Computed values

Within r²SCAN+D3(BJ), C<sub>18</sub>H<sub>12</sub>BrN<sub>3</sub>O<sub>3</sub> (space group P-1, no. 2) is found to have a volume of 10.1 Å³ per atom.

Within PBEsol, intermetallic WRu<sub>8</sub> (space group I4/mmm, no. 139) is found to have a volume of 13.6 Å³ per atom.

barium strontium titanium oxide (Ba<sub>5</sub>SrTi<sub>4</sub>O<sub>14</sub>) (space group Amm2, no. 38) (at 4.5 GPa) was studied in PET-OMat-S (machine-learned potential), where its volume equals 14.0 Å³ per atom.

B1 zinc monoselenide was studied in LDA, where its volume equals 18.3 Å³ per atom. Experimentally, ZnSe (F-43m) has a volume of 22.55 Å³/atom (diffraction).

Within LDA, 3R-tantalum disulphide is found to have a volume of 18.1 Å³ per atom. Experimentally, TaS2 (Fmm2) has a volume of 35.06 Å³/atom (diffraction).

Within SevenNet-0 (machine-learned potential), Al<sub>2</sub>B<sub>6</sub>N<sub>5</sub>P<sub>3</sub> (space group P3m1, no. 156) (+1% uniaxial strain along [1-100]) is found to have a volume of 9.2 Å³ per atom.

Within MEAM (force field), intermetallic TiCo (space group Pm-3m, no. 221) (-2% biaxial strain in the (110) plane) is found to have a volume of 12.1 Å³ per atom.

Within r2SCAN, intermetallic RhCuAl<sub>3</sub> (space group I4mm, no. 107) is found to have a volume of 13.7 Å³ per atom.